DFT results

[DFT (r2SCAN)] C54 RuAl₂, Tl incorporated on the Al sublattice, 3.12% Tl substitution: cell parameter a = 4.730 Å, lattice parameter b = 8.022 Å, lattice parameter c = 8.814 Å, mean distance between the dopant and its 10 nearest neighbours = 2.739 Å, volume change per atom = 1.394 %
[DFT (r2SCAN)] LaNb₂Ni₉ (#12): cell parameter a = 8.358 Å, lattice parameter b = 4.825 Å, lattice parameter c = 8.333 Å
[DFT (r2SCAN)] CoPbO₆At (#149): cell parameter a = 5.175 Å, lattice parameter c = 5.418 Å
[DFT-PBEsol] La₃Pt₂Cu₄, thin film exposing the (001) face, ~8 Å thick ({10-11} of the parent hexagonal lattice): cell parameter a = 4.267 Å, lattice parameter b = 10.79 Å, average nearest-neighbor distance = 2.669 Å, distance between the outermost atomic planes = 5.867 Å
[DFT (r2SCAN)] FeAl₆ (#63): cell parameter a = 7.374 Å, lattice parameter b = 6.411 Å, lattice parameter c = 8.687 Å [measured: a = 7.437 Å (diffraction, on the paper's own axes)]
[hybrid DFT (HSE06)] Cd7ZnTe8 (P3m1): cell parameter a = 4.596 Å, lattice parameter c = 30.23 Å
[r2SCAN+D3(BJ)] Ga4TeSe3 (Pmn21): cell parameter a = 3.840 Å, lattice parameter b = 16.53 Å, lattice parameter c = 6.633 Å
[DFT-PBEsol] LaVO4 (P21/c), Lu substituting for La, 1 in 4: cell parameter a = 6.634 Å, lattice parameter b = 7.149 Å, lattice parameter c = 8.236 Å, mean distance between the dopant and its 9 nearest neighbours = 2.471 Å, volume change per atom = -3.429 %
[DFT (r2SCAN)] VCr₅ (#65): cell parameter a = 4.032 Å, lattice parameter b = 12.09 Å, lattice parameter c = 2.851 Å
[DFT-PBEsol] ErZn₂ (#74): cell parameter a = 4.428 Å, lattice parameter b = 7.016 Å, lattice parameter c = 7.422 Å, mass density = 8.586 g/cm^3, average nearest-neighbor distance = 2.706 Å, shortest interatomic distance d_min = 2.546 Å
[DFT (r2SCAN)] Nb₈RuAl₃C₄ (#44): cell parameter a = 3.119 Å, lattice parameter b = 27.60 Å, lattice parameter c = 5.364 Å
[DFT (r2SCAN)] Rb₃NaMo₂O₈ (#164): cell parameter a = 6.128 Å, lattice parameter c = 7.887 Å
[DFT (r2SCAN)] ScCo₄Sb₂ (#136): cell parameter a = 7.306 Å, lattice parameter c = 4.102 Å
[DFT (r2SCAN)] Al₈As₇Sb (#25), Si incorporated on the Al sublattice (site 6 of 6), site fraction 1/16: cell parameter a = 4.088 Å, lattice parameter b = 8.102 Å, lattice parameter c = 11.38 Å, mean distance between the dopant and its 4 nearest neighbours = 2.473 Å, volume change per atom = -0.386 %
[DFT (r2SCAN)] AlBP2 (Pmn21): cell parameter a = 3.473 Å, lattice parameter b = 6.325 Å, lattice parameter c = 5.739 Å
[DFT (r2SCAN)] HfZrMoN₃ (#187): cell parameter a = 3.048 Å, lattice parameter c = 16.67 Å